DFT results

Within GGA-PBEsol, the (11$\bar{2}$0) facet of PbSiGe$_{2}$ [P3m1] (t$_{film}$ = 8.3 Å) is found to have a VBM depth below vacuum of 4.65 eV.
The (010) surface of Na2Au2TeSe [Amm2] (9.3 Å film) was studied in HSE, where its VBM depth below vacuum equals 5.77 eV.
The (010) facet of Ta$_{2}$O$_{5}$ [Cmmm] (t$_{film}$ = 19.7 Å) was studied in LAK, where its VBM depth below vacuum equals 5.93 eV.
A sheet of SnGeSe2 was studied in GGA-PBE (remark: doubtful), where its VBM depth below vacuum equals 4.79 eV.
The (110) facet of TiCoBi [F$\bar{4}$3m] (t$_{film}$ = 4.2 Å) was studied in r²SCAN, where its VBM depth below vacuum equals 4.20 eV.
The (110) facet of zinc-blende HgS (t$_{film}$ = 8.3 Å) was studied in PW91, where its VBM depth below vacuum equals 5.46 eV. Experimentally, HgS (phase not stated) has an ionisation energy of 5.9 eV (photoelectric threshold).
Within PBE+D3, the (110) surface of SiO2 [I-4] (12.5 Å film) is found to have a VBM depth below vacuum of 8.11 eV. Measurements on SiO2 (amorphous) find an ionisation energy of 9.4 eV.
The (110) facet of ZnTe (t$_{film}$ = 4.2 Å) was studied in DFT-LDA, where its VBM depth below vacuum equals 5.47 eV. As measured, it has an ionisation energy of 5.76 eV ((110) face).
A nanosheet of Ge$_{5}$SiAsP$_{5}$ [Cm] (2-layer-thick film) was studied in r²SCAN+D3(BJ) (remark: doubtful), where its VBM depth below vacuum equals 5.52 eV.
Within GGA-PBEsol, the (110) facet of Ge (H-passivated thin film, t = 12.1 Å) is found to have a VBM depth below vacuum of 4.30 eV.
The (110) facet of AlAs (t$_{film}$ = 10.1 Å) was studied in SCAN, where its VBM depth below vacuum equals 5.60 eV. In experiments on AlAs (F-43m), the ionisation energy is 6 eV.
Within HSE06@PBE, the (010) facet of Rh2O3(II)-type In$_{2}$O$_{3}$ (t$_{film}$ = 8.4 Å) is found to have a VBM depth below vacuum of 7.64 eV. As measured, In2O3 (Ia-3) has an ionisation energy of 8.15 eV.
A nanosheet of GeSb$_{2}$SeTe$_{3}$ was studied in revTPSS (remark: doubtful), where its VBM depth below vacuum equals 4.96 eV.
The (100) facet of ZrO$_{2}$ [P4$_{2}$/nmc] (t$_{film}$ = 7.1 Å) was studied in HSE06@PBE, where its VBM depth below vacuum equals 6.89 eV.
The (010) facet of CaV$_{2}$O$_{6}$ [C2/m] (t$_{film}$ = 7.3 Å) was studied in HSEsol, where its VBM depth below vacuum equals 8.42 eV.
The (010) facet of In$_{3}$AsSb$_{2}$ [Imm2] (t$_{film}$ = 20.3 Å) was studied in GGA-PBEsol, where its VBM depth below vacuum equals 4.57 eV.